Experimentally, unstrained ScVO4 (I41/amd) has an optical gap of 3.49 eV (77 K, lowest band of the luminescence excitation spectrum). According to hybrid DFT (HSE06), zircon ScVO4 (under biaxial strain of +3% in the (110) plane, other dimensions fixed) has a calculated band-gap energy of 4.10 eV.
In the lab, BiSbSe2Te (alloy, R-3m) shows a band gap of 0.16 eV (300 K, onset of infrared transmittance). According to rev-vdW-DF2, BiSbSe2Te (space group R-3m, rhombohedral) has a calculated band-gap energy of 0.33 eV.
According to hybrid DFT (HSE06), TiZrSnS6 (space group R3) has a calculated band-gap energy of 1.09 eV.
According to r²SCAN+D3(BJ), XeF2 (space group I4/mmm, tetragonal) (at 4 gigapascals) has a calculated band-gap energy of 2.70 eV.
According to hybrid DFT (HSE06), HfNb2N (hafnium niobium nitride) (space group P4/nmm, tetragonal) has a calculated band-gap energy of 0.00 eV.
At the HSEsol level, SrPb2N2 (strontium lead nitride) (space group P-3m1, trigonal) shows a calculated band-gap energy of 1.11 eV.
According to DFT (r2SCAN), ordered Sn1.5Ge3.5C3 (space group R3m, rhombohedral) has a calculated band-gap energy of 0.00 eV.
According to BEEF-vdW, intermetallic Ta2W3Sn (space group Cmmm, orthorhombic) has a calculated band-gap energy of 0.00 eV.
At the DFT (LDA) level, CrAsS4 (space group C2/m, monoclinic) (initial space group C2/m, form 1) shows a calculated band-gap energy of 0.00 eV.
According to PBEsol+D3, BaCaMg4As4 (barium calcium magnesium arsenide) (space group Cmmm, orthorhombic) has a calculated band-gap energy of 0.23 eV.
According to hybrid DFT (HSE06), intermetallic CoPt2Cu (space group P4/mmm, tetragonal) has a calculated band-gap energy of 0.00 eV.
At the DSH level, MgCd2HgTe4 (space group P3m1) (P3m1 order with 40% unlike pairs) shows a calculated band-gap energy of 1.20 eV.